Computed values

[WC] Be₃HgTe₄ in #215 (remark: without LO-TO splitting): highest zone-center phonon frequency = 475 cm⁻¹
[PBEsol] Sr6AlFeO2 in Fm-3m (remark: without LO-TO splitting): highest zone-center phonon frequency = 301 cm⁻¹
[PBEsol] Hf₂SnC MAX phase (remark: without LO-TO splitting): highest zone-center phonon frequency = 598 cm⁻¹
[r2SCAN] TiTaMo₂O₆ in #146, lattice fixed to that of TiVMo₂O₆ (remark: without LO-TO splitting): highest zone-center phonon frequency = 618 cm⁻¹
[r2SCAN] Rh₂PdAl in #123 (remark: without LO-TO splitting): highest zone-center phonon frequency = 268 cm⁻¹
[PET-OMat-S (machine-learned potential)] Ca₃W₂As₆ in #139 (remark: without LO-TO splitting): highest zone-center phonon frequency = 318 cm⁻¹
[PBEsol] LaYCu2 in Amm2 (remark: without LO-TO splitting): highest zone-center phonon frequency = 155 cm⁻¹
[MACE-MPA-0 (machine-learned potential)] ordered In₀.₅Al₁.₅NAs in #156, shear strain of +2.4% between the [1-100] and [11-20] directions (remark: without LO-TO splitting): highest zone-center phonon frequency = 659 cm⁻¹
[EAM (force field)] W₂TaMo₃ in #10 (remark: without LO-TO splitting): highest zone-center phonon frequency = 256 cm⁻¹
[MACE-MPA-0+D3(BJ) (machine-learned potential)] alpha-As₂Se₃, under uniaxial strain of -2% in the [001] direction (remark: doubtful: it relaxed to a cell whose proportions differ from the given one's by over 8%; without LO-TO splitting): highest zone-center phonon frequency = 254 cm⁻¹
[rVV10] 3R-MoSe₂, [11-20] axis strained by -3%, remaining dimensions unchanged (remark: without LO-TO splitting): highest zone-center phonon frequency = 332 cm⁻¹ [experimental value: MoSe2 (monolayer, P63/mmc): highest zone-centre phonon 355.1 cm⁻¹ (monolayer, 4 K, near-resonant Raman)]
[PET-OMAD-S (machine-learned potential)] ordered PbSnSeTe₀.₅S₀.₅ in #8 (remark: without LO-TO splitting): highest zone-center phonon frequency = 165 cm⁻¹
[PBEsol] ordered ScTe₀.₅S₀.₅ in #160, +1% equibiaxial strain in (11-20) (remark: without LO-TO splitting): highest zone-center phonon frequency = 344 cm⁻¹
[HISS] GeS2 in I-42d, +3% biaxial strain in the (001) plane (remark: without LO-TO splitting): highest zone-center phonon frequency = 430 cm⁻¹
[PBEsol] SnSi3 in P-6m2, -0.5% uniaxial strain along [0001] (remark: without LO-TO splitting): highest zone-center phonon frequency = 466 cm⁻¹
[PBEsol] BeZnTe₂ in #115, under uniaxial strain of +0.8% in the [110] direction (remark: without LO-TO splitting): highest zone-center phonon frequency = 468 cm⁻¹
[HISS+SOC] AgSnSb in #216 (remark: without LO-TO splitting): highest zone-center phonon frequency = 108 cm⁻¹
[PET-MAD-S 1.6 (machine-learned potential)] Mg₃BN₃ in #123, P = 4 GPa (remark: without LO-TO splitting): highest zone-center phonon frequency = 1779 cm⁻¹
[HSE06] ordered TiNiGe₀.₅Si₀.₅ in #160 (remark: without LO-TO splitting): highest zone-center phonon frequency = 363 cm⁻¹
[r2SCAN] Ti₄MoCu₃ in #99 (remark: without LO-TO splitting): highest zone-center phonon frequency = 286 cm⁻¹
[HSE06] beta-MoGe₂, under uniaxial strain of +0.8% in the [001] direction (remark: without LO-TO splitting): highest zone-center phonon frequency = 274 cm⁻¹
[PBEsol] NaBiSSe in #160 (remark: without LO-TO splitting): highest zone-center phonon frequency = 222 cm⁻¹
[PBEsol] HfZr₂SiC₄ in #156, +1.5% equibiaxial strain in (11-20) (remark: without LO-TO splitting): highest zone-center phonon frequency = 730 cm⁻¹
[r2SCAN+D3(BJ)] HfSn₂Te₆ in #164, +2% equibiaxial strain in (0001) (remark: without LO-TO splitting): highest zone-center phonon frequency = 195 cm⁻¹